Computed values

Na$_2$ZnO$_2$ (R$\bar{3}$m, #166)
functional: r²SCAN
remark: doubtful: two programs disagree under PBEsol
lattice constant c: 23.46 Å

Zr$_2$WN$_3$ (C2/m, #12)
functional: r²SCAN
lattice constant a: 5.501 Å
lattice constant b: 9.584 Å
lattice constant c: 3.154 Å
density: 9.957 g/cm³
mean distance to the nearest neighbour: 2.222 Å
mean distance from W to its 6 nearest neighbours: 2.247 Å

POBr (P4/nmm)
functional: rev-vdW-DF2
mean electron effective mass: 0.18 electron masses

SrNiSi$_2$ (R$\bar{3}$m, #166)
functional: MACE-MPA-0 (machine-learned potential)
bulk modulus: 83 GPa

NaAlSe$_2$ (C2, #5), +1.2% [010] uniaxial strain
functional: r²SCAN
longest distance from Al to its first shell of neighbours: 2.404 Å
mean transverse strain: -0.167 %

wakefieldite (YVO$_4$)
functional: B1WC
calculated band gap: 4.30 eV
lab value: band gap 3.8 eV (zircon, single crystal, optical absorption and reflectance)

HfTiW4 (F-43m)
functional: HSE12s
density of states within about 0.4 eV of the Fermi level: 0.326 states/eV per atom
highest zone-centre vibration of the computed cell: 280.8 cm⁻¹

β-WB
functional: HISS
volume: 10.2 Å³ per atom
lab value: WB (I41/amd): volume 10.27 Å³/atom (diffraction)

Cd$_6$S$_3$Se$_2$Te (R3m, #160)
functional: PET-OMat-S (machine-learned potential)
formation energy: -0.59 eV per atom

PtPd$_2$Cd (P4/mmm, #123)
functional: PBEsol
bulk modulus: 187 GPa

GaSb (Cmc2$_1$, #36)
functional: r2SCAN+D3(BJ)-ATM
volume: 28.4 Å³ per atom

SrCaAuSb (F$\bar{4}$3m, #216), +1.5% [100] uniaxial strain
functional: LDA
volume: 26.4 Å³ per atom

CoIr$_3$Sb$_4$S$_4$ (R3, #146)
functional: HSE06
remark: without LO-TO splitting
highest zone-center phonon frequency: 384 cm⁻¹

CdBiS$_2$I (C2/m, #12)
functional: r²SCAN
mean electron effective mass: 0.34 electron masses

LaYSe$_4$ (C2/m, #12)
functional: WC
remark: doubtful: it includes the strain energy of another functional's geometry
energy of mixing from LaSe2 and YSe2 in the C2/m structure: 19.05 meV/atom

nine-layer rhombohedral BaRuO$_3$, +1.6% [0001] uniaxial strain, lateral dimensions fixed
functional: PET-MAD-S 1.6 (machine-learned potential)
remark: without LO-TO splitting
highest zone-center phonon frequency: 597 cm⁻¹
lab value: unstrained BaRuO3 (9-layer polytype, R-3m): highest zone-centre phonon 625 cm⁻¹ (single crystal, 300 K, Raman scattering)

Na$_2$InGaTe$_4$ (I$\bar{4}$2m, #121)
functional: HSE06
lattice constant a: 6.236 Å
lattice constant c: 14.93 Å
density: 4.239 g/cm³
mean distance to the nearest neighbour: 2.768 Å

Zn$_5$S$_4$Te (P3m1, #156), -3% [1$\bar{1}$00] uniaxial strain
functional: HSE12s
calculated smallest direct gap: 0.906 eV
energy relative to the unstrained cell: 5.384 meV/atom
uniaxial stress, positive in tension: -2.620 GPa

MgTaZn$_2$ (Fm$\bar{3}$m, #225)
functional: PBEsol
elastic constant C44: 68.95 GPa
Drude plasma energy (mean over directions): 4.921 eV
resistivity times mean free path, ρλ (mean over directions): 8.164 10⁻¹⁶ Ω m²
Poisson's ratio (Hill average): 0.365

LuGa$_3$Al$_2$ (P$\bar{3}$m1, #164)
functional: WC
calculated band gap: 0.00 eV

Ta$_3$As (Pm$\bar{3}$n, #223), fixed V$_3$As cell
functional: r²SCAN
mean distance to the nearest neighbour: 2.421 Å
mean distance from the Ta site to its 14 nearest neighbours: 2.733 Å

PdCd (Pnma, #62)
functional: rev-vdW-DF2
remark: doubtful: it includes the strain energy of another functional's geometry
formation energy: -0.33 eV per atom

Sr2FeAuP2 (P-6m2)
functional: r²SCAN
remark: not the ground state; doubtful
volume: 22.6 Å³ per atom

V$_2$W$_3$ (R$\bar{3}$m, #166)
functional: PBEsol
resistivity times mean free path, ρλ (along c): 8.922 10⁻¹⁶ Ω m²
Poisson's ratio (Hill average): 0.324
longitudinal speed of sound in a polycrystal: 5.290 km/s
transverse speed of sound in a polycrystal: 2.697 km/s
elastic Debye temperature: 368.6 K

Na4BaAs2 (R-3m)
functional: HSE06
remark: without LO-TO splitting
highest zone-center phonon frequency: 217 cm⁻¹

Pd$_2$GaAl$_2$ (C2/m, #12)
functional: r²SCAN
volume: 16.0 Å³ per atom

Zn$_2$GaAl (C2/m, #12)
functional: r²SCAN
volume: 15.5 Å³ per atom

FeGeN$_2$ (P6$_3$/mmc, #194)
functional: PET-OMat-S (machine-learned potential)
formation energy: 0.26 eV per atom

Ca$_3$PI$_3$ (Pmm2, #25)
functional: r²SCAN
hole mass (harmonic mean over directions): 1.308 m_e

Mn$_2$RhIn (F$\bar{4}$3m, #216), fixed Mn$_2$CoIn cell
functional: AM05
density of states within about 0.2 eV of the Fermi level: 1.122 states/eV per atom
mean Fermi velocity: 1.901 10⁵ m/s
spin polarisation near the Fermi level: -60.40 %
largest spin moment on one atom: 3.262 μB

Na$_2$MoBr$_6$ (R$\bar{3}$, #148)
functional: PBEsol
net magnetic moment: 0.22 μB per atom

Pb3Ge7 (R3m)
functional: r²SCAN
density of states within about 0.2 eV of the Fermi level: 0.258 states/eV per atom